Simulation summary

Crystal, Space group, System, Method, Remark, Calculated band gap [eV], measured
BaZrN2, P4/nmm, -, RS-DDH, -, 2.18, "band gap 1.97 eV (polycrystal, optical absorption edge)"
α-ZnP2, P43212, -0.75% uniaxial strain along [001], r²SCAN+D3(BJ), -, 1.61, unstrained ZnP2 (P41212): band gap 2.21 eV (optical spectra)
Ca2SeF2, P-3m1, -, HISS, -, 4.22, -
Be2SrAs2, P-3m1, -, GGA-PBEsol, -, 0.50, -
Y2Ni6B, Fm-3m, -, vdW-DF2, -, 0.00, -
ZnIn2SnO6, R3, +2.4% uniaxial strain along [0001], GGA-PBEsol, -, 1.14, -
SrPt2, Fd-3m, -, WC, -, 0.00, "band gap 0 eV (C15, a metal, no gap)"
WIrTiAl, F-43m, on the lattice of NbIrTiAl, HSE, -, 0.00, -
Ca2MgNP, P4/mmm, -, r²SCAN, doubtful: the gap is so narrow that the bands may be crossed or inverted, 0.02, -
Ag2SiSe3, P21/c, -, HSEsol+SOC, -, 1.60, -
Lu2ZrIn, P4/mmm, -, r²SCAN, -, 0.00, -
Co3NiSi8, Pm-3m, -, HSE, -, 0.00, -
Li2LaAlO4, I-42m, -, evGW0@r²SCAN, -, 7.53, -
Ga5AlN6, Cmmm, "+2% biaxial strain in the (001) plane, other dimensions held", HSE, -, 1.79, -
Sc6LiCd2Ga3, Immm, -, vdW-DF2, -, 0.00, -
MgIn2SeS3, P1, -, r²SCAN0+SOC, -, 3.63, -
ZnSiSb2, I-42d, +0.5% biaxial strain in the (100) plane, HSE, -, 1.17, -
TiIrGe, P-6m2, -1.5% uniaxial strain along [0001], rVV10, -, 0.00, "unstrained TiIrGe (Pnma): band gap 0 eV (a metal, no gap)"
CdIn2GeO6, R-3, -, HSE, -, 2.50, -
CsAgO2, C2/c, -, HSE, -, 2.95, -
CaAl2C2, P-3m1, -, DD-r²SCANH, -, 1.80, -
Ca4Nb2Se9, P63/m, -, DD-RSH-CAM, -, 2.16, -
Rb2CdF2Br2, I4/mmm, on the lattice of Rb2CdF2Cl2, B3LYP+SOC, -, 4.58, -
TiPtZn, Cmcm, on the lattice of HfPtZn, r²SCAN, -, 0.00, -